* CuSi17As3 (space group Pm, no. 6), no spin: DFT-r2SCAN cell volume per atom 20.7 Å³ per atom
* GeS (space group I4/m): DFT-HSE06 calculated minimum direct band gap 1.62 eV, calculated fundamental gap including spin–orbit effects 0.84 eV [experiment: GeS (Pnma): smallest direct gap 1.7 eV (single crystal, 20 K, photoreflectance); GeS (phase not stated): band gap 1.65 eV (indirect, bulk)]
* BaCoGa6(113) slab (space group P4/mmm, no. 123): DFT-r2SCAN surface energy 0.94 J/m^2
* Ba2In2Te3 (space group R-3m, no. 166): DFT-HSE06 calculated minimum direct band gap 1.70 eV, calculated fundamental gap including spin–orbit effects 1.18 eV
* Hf4SiN2 (space group Cmcm, no. 63): DFT-r2SCAN modulus of rigidity (G) 109 GPa, Young's modulus E 277 GPa
* GdGa18B5N24 (space group P1, no. 1): DFT-r2SCAN cell volume per atom 10.7 Å³ per atom
* Bi2ZnTe2S2 (space group R-3m): r2SCAN+rVV10 incompressibility 34 GPa
* TiW2C2 (space group R-3m, no. 166): DFT-r2SCAN magnetic moment 0.00 μB per atom
* GaNbSi2N4 (space group P-6m2, no. 187): DFT-r2SCAN magnetic moment 0.02 μB per atom
* CaLaCu3Si (space group Cmmm, no. 65): DFT-r2SCAN heat of formation -0.30 eV atom⁻¹
* Rb2K3Re5O20 (space group I-4): DFT-r2SCAN heat of formation -2.05 eV atom⁻¹
* SrLaAlGeO6 (space group F-43m, no. 216): DFT-r2SCAN magnetic moment 0.00 μB per atom